Compound  Symmetry  System  lab value  Method  Volume [Å³ per atom]
Ni1 S5 Sc6  C2/m  -  -  r²SCAN  17.9
Mo2 S4 V1  C2/m  -  volume 16.03 Å³/atom (diffraction)  r²SCAN  16.5
Ge1 Te4 Zn2  I-42m  -  -  r2SCAN+rVV10  30.2
Ba1 Lu2 O7 Pr2  P2_1  -  -  r²SCAN  15.9
Ge1 Hf16 O48 Zn15  R3  -  -  r²SCAN  11.6
RbHf4Zr2N7  R-3m  -  -  r²SCAN  12.9
Cu2ZnMo2O8  P21/c  -  -  r²SCAN  13.7
Hf1 O4 Th1  P2/c  -  -  r2SCAN+rVV10  13.4
Ge1 La4 O16 V3  C222  -  -  r2SCAN+U  15.3
Cu4 In5 Nb1  P4/mmm  -  -  r²SCAN  18.2
In1 Sc1 Se3  Cmc2_1  -  -  r2SCAN+rVV10  26.6
CsRbHf4Zr4N10  P-3m1  -  -  r²SCAN  18.3
Sc2Mo3O12  Pbcn  -  -  r²SCAN  18.2
Al12 Pd7 Ta1  P3m1  NM calculation  -  r²SCAN  16.4
rock-salt SrTe  Fm-3m  -  -  r²SCAN  37.7
dinickel germanide  P-62m  -  -  GGA-PBEsol  11.6
Nb29 S4 Se6  C2/m  -  -  r²SCAN  18.9
LiLa2CoO6  R-3  -  -  r2SCAN+U  11.2
La2YO3  P-3m1  -  -  r2SCAN+rVV10  15.8
Al4 B4 Ba1 O14 Pb1  R-3  -  -  r²SCAN  14.5
Fe1 Pd3 Tl1  Cmmm  -  -  r²SCAN  16.1
Ag7 Ga8 Mo1 S12 Te4  P1  -  -  r²SCAN  23.6
TiTaFe4Al2  P4/mmm  -  -  r²SCAN  12.4
Co1 Cu1 S2  I-42d  -  -  r²SCAN  17.2